First-principles data

formula, space group, case, method, remark, result, lab value
CV2, "P-3m1, #164", -1% biaxial strain in the (11-20) plane, DFT-PBEsol, -, DOS near EF (about ±0.2 eV) 0.543 states/eV per atom; mean carrier speed at the Fermi energy 2.191 10⁵ m/s; total energy per atom referenced to zero strain 3.515 meV per atom; average of the two in-plane principal stresses (tension taken as positive) -5.333 GPa, -
Cd3STe2, Imm2, -3% biaxial strain in the (001) plane, SOGGA, -, volume 30 Å³/atom, -
BiCuRb2Cs3Sb, "R3m, #160", at 6 GPa, GLLB-SC, -, electron effective mass m* 0.49 m0, -
Nb2Se, "P4/nmm, #129", -2% biaxial strain in the (001) plane, rVV10, -, volume 19 Å³/atom, unstrained Nb2Se (C2/m): volume = 18.51 Å³/atom (diffraction)
ZnSeO4, "I4_1/a, #88", "+1.5% uniaxial strain along [100], other dimensions held", HSE06+D3(BJ), -, onset energy of strong light absorption (abs. coeff. 10/μm) 5.447 eV; reflectivity R(λ = 589 nm) 9.330 %; RI at 589 nm 1.880; extinction coefficient at 589 nm 0.000; RI at 193 nm 2.196; extinction coefficient at 193 nm 0.375, -
MnF3, "C2/c, #15", spins parallel, DFT-PBEsol, -, DOS near EF (about ±0.4 eV) 0.144 states/eV per atom; spin polarization around the Fermi energy 99.61 %; largest atomic spin magnetic moment 3.707 μ_B, "MnF3 (monoclinic, C2/c): ordered moment = 4 μB (for Mn, neutron diffraction)"
SnZrS2Se2, "Cm, #8", +1.5% biaxial strain in the (010) plane, DFT-r2SCAN, -, cell parameter a 13.34 Å; lattice constant b 7.503 Å; c lattice constant 7.622 Å; crystallographic density Dx 4.568 g/cm³; average nearest-neighbor distance 2.600 Å; minimum first-shell coordination distance d_min of Sn 2.602 Å, -
PtCo4W, "F-43m, #216", -, PBEsol+SOC, -, DOS near EF (about ±0.2 eV) 1.518 states/eV per atom; largest atomic spin magnetic moment 0.676 μ_B; largest absolute orbital contribution to an atom's magnetic moment 0.043 μ_B, -
PuSb, "P6_3/mmc, #194", -, MACE-MPA-0 (machine-learned potential), -, volume 32 Å³/atom, PuSb (Fm-3m): volume = 30.39 Å³/atom (diffraction)
Ba2ZnAsBi, "P2_1/m, #11", -1% biaxial strain in the (010) plane, DFT-PBEsol, -, total energy per atom referenced to zero strain 1.227 meV per atom; average of the two in-plane principal stresses (tension taken as positive) -0.516 GPa, -
Hf3VS4Te4, "P3m1, #156", +1.2% shear strain between [11-20] and [0001], r2SCAN+rVV10, "doubtful: the cells may differ in a second way, such as a distortion that only some of them made, so their differences needn't come from the stated change", average nearest-neighbor distance 2.639 Å, -
Al4CdAs2P2S, "Pm, #6", "+1.5% biaxial strain in the (001) plane, other dimensions held", DFT-HSE06, -, average nearest-neighbor distance 2.410 Å; minimum first-shell coordination distance d_min of As 2.460 Å; longest center-to-vertex distance in the As coordination polyhedron 2.590 Å, -
AlRh2Pt3, "Cmmm, #65", on the lattice of Pt3Cu2Al, HISS, -, computed band gap Eg 0.0 eV, -
NbZr4CN4, "R3m, #160", +1.2% biaxial strain in the (0001) plane, PET-MAD-S 1.6 (machine-learned potential), -, total energy per atom referenced to zero strain 4.202 meV per atom; average of the two in-plane principal stresses (tension taken as positive) 4.669 GPa, -
Cs4Ta3NbO12, Im-3m, -, SevenNet-0 (machine-learned potential), -, longitudinal wave velocity of the polycrystalline aggregate 6.420 km s⁻¹; polycrystalline shear wave velocity 3.783 km s⁻¹; elastic-constant Debye temperature TD 514.4 K, -
Ni3Fe8Mn, "Pmmm, #47", on the lattice of MnFe8Pd3, DFT-PBEsol, -, bulk modulus B0 106 GPa, -
RuRhCo2Al4, I4/mmm, -, DFT-HSE06, -, single-crystal elastic constant C33 402.0 GPa; single-crystal elastic constant C44 142.2 GPa; ν (Hill average) 0.225; longitudinal wave velocity of the polycrystalline aggregate 7.386 km s⁻¹; polycrystalline shear wave velocity 4.402 km s⁻¹; elastic-constant Debye temperature TD 631.0 K, -
CuSi, F-43m, -, OFR2, -, formation energy from the elements 0.7 eV/atom, -
In4Sn4SbP3, P-43m, -, PET-OMAD-S (machine-learned potential), -, lowest zone-center optical phonon frequency (negative if imaginary) -122.5 cm⁻¹, -
Mo2Ti2SSe7, "P3m1, #156", -, SOGGA, doubtful: it includes the strain energy of another functional's geometry, formation energy from the elements -0.9 eV/atom, -
Ti4N5, I4/m, -, DFT-PBEsol, -, DOS near EF (about ±0.2 eV) 0.220 states/eV per atom, -
BiTh, "Pm-3m, #221", -, DFT-PBEsol, -, cell parameter a 3.886 Å; crystallographic density Dx 12.47 g/cm³; average nearest-neighbor distance 3.366 Å; minimum Bi–neighbor distance d_min 3.366 Å, a = 3.909 Å (quoted from Borzone et al.)
AlNb2ZrC2, "P6_3/mmc, #194", -, DFT-r2SCAN, -, crystallographic density Dx 6.439 g/cm³; average nearest-neighbor distance 2.320 Å; cell parameter a 3.183 Å; c lattice constant 19.28 Å; average nearest-neighbor distance at the 6-coordinate Zr site 2.339 Å, -
AlGaB2P4, "P3m1, #156", -, DFT-r2SCAN, -, computed Eg (direct) 0.931 eV, -